Simulation summary

At the DFT-LDA level, WTiS$_3$Te (No. 156) shows a calculated band gap of 0.00 eV. According to HSE03+SOC, Nb$_4$C$_3$N (No. 65) (lattice fixed to that of Hf$_4$C$_3$N) has a calculated band gap of 0.00 eV. According to rev-vdW-DF2, Zr$_3$Pt$_3$Ge$_2$C (No. 119) has a calculated band gap of 0.40 eV. At the QSGW level, K2Li4PSb (Pmm2) shows a calculated band gap of 2.13 eV. At the DFT-LDA level, ordered MgS$_{0.2}$Te$_{0.8}$ (No. 44) shows a calculated band gap of 1.93 eV. According to DFT-LDA, tantalum vanadium boride (TaVB$_4$) (No. 71) has a calculated band gap of 0.00 eV. At the evGW@r2SCAN level, Bi$_4$AsPSe$_3$S (No. 8) (remark: doubtful: the step to a band edge, which was taken from another method's bands, may not hold here) shows a calculated band gap of 0.61 eV. At the hybrid DFT (HSE06) level, nickel oxide (NiO) (No. 166) ([1$\bar{1}$00] axis strained by -3%, remaining dimensions unchanged) (remark: doubtful: the k-points may have missed a band edge, or a crossing of bands) shows a calculated band gap of 4.61 eV. Experimentally, unstrained NiO (R-3m) has a band gap of 4.0 eV (powder, O K-edge x-ray emission and absorption). According to hybrid DFT (HSE06), strontium lanthanum bismuth oxide (Sr$_2$LaBiO$_6$) (No. 148) has a calculated band gap of 3.94 eV. According to OFR2, WC-type MoP (ε$_{biax}$ = +2% in the (11$\bar{2}$0) plane) has a calculated band gap of 0.00 eV. Experimentally, unstrained MoP (P-6m2) has a band gap of 0 eV (a metal, no gap). At the DFT (r2SCAN) level, barium copper tin germanide (BaCuSn$_2$Ge) (No. 107) shows a calculated band gap of 0.00 eV. According to r2SCAN+rVV10, copper chromium sulfide (Cu$_2$CrS$_4$) (No. 111) (ε$_{biax}$ = -1% in the (001) plane) has a calculated band gap of 0.40 eV. According to HSE12s, yttrium chromium nitride (Y$_2$CrN) (No. 166) (ε$_{biax}$ = -1.5% in the (0001) plane) has a calculated band gap of 0.00 eV. According to DFT (r2SCAN), rubidium tin arsenide (RbSnAs) (No. 156) has a calculated band gap of 0.52 eV. At the HSE06+D3(BJ) level, AgGeSeS$_2$ (No. 12) (ε$_{biax}$ = +3% in the (001) plane) shows a calculated band gap of 0.00 eV. According to DD-r2SCANH, indium cadmium fluoride (InCdF$_3$) (No. 221) (lattice fixed to that of InZnF$_3$) has a calculated band gap of 4.69 eV. According to hybrid DFT (HSE06), Li$_4$OBr$_2$ (No. 139) (uniaxial strain ε = +2.25% along [110]) has a calculated band gap of 5.97 eV. According to HISS, copper gallium tungsten oxide (CuGaW$_2$O$_6$) (No. 146) (ε$_{biax}$ = +1.6% in the (0001) plane) has a calculated band gap of 0.00 eV. At the HISS level, the Ta-Rh compound Ta$_3$Rh$_5$ (No. 65) shows a calculated band gap of 0.00 eV. According to HISS, zinc hafnium antimonide (ZnHfSb) (No. 129) has a calculated band gap of 0.00 eV. According to WC, gold tin antimonide (Au$_2$SnSb) (No. 160) has a calculated band gap of 0.00 eV. At the PBEsol+DMFT level, the Sc-Ti-Zn compound ScTiZn (No. 129) shows a calculated band gap of 0.00 eV. At the hybrid DFT (HSE06) level, calcium tin sulfide (Ca$_2$SnS$_3$) (No. 15) (lattice fixed to that of Sr$_2$SnS$_3$) shows a calculated band gap of 2.69 eV. According to r2SCAN+SOC, WNb3C3 (R3m) has a calculated band gap of 0.00 eV.